DFT results

compound & symmetry & system & theory & volume [Å³ per atom] & experimental value \\
\hline
orthorhombic Ba$_3$SnS$_4$ & Pmm2, no. 25 & at 4 GPa & HSE12s+SOC & 27.7 & - \\
trigonal Zn$_2$ZrN$_2$ & P$\bar{3}$m1, no. 164 & - & HSE06 & 12.7 & - \\
tetragonal Pb$_2$InO$_3$F & P4/nmm, no. 129 & - & PBEsol & 15.9 & - \\
tetragonal Ca$_4$Cu$_4$SbAs$_3$ & I4mm, no. 107 & - & PBEsol & 19.7 & - \\
rhombohedral AsOF & R$\bar{3}$m, no. 166 & - & N12 & 12.6 & - \\
orthorhombic Ba$_2$PdO$_3$ & Immm, no. 71 & - & PBEsol & 17.0 & volume 17.39 Å³/atom (diffraction) \\
MoSi2-type AlAu$_2$ & - & - & MS-PBEl & 16.2 & - \\
rhombohedral GaAlN$_2$ & R3m, no. 160 & at 2 GPa & PET-OMAD-S (machine-learned potential) & 10.8 & - \\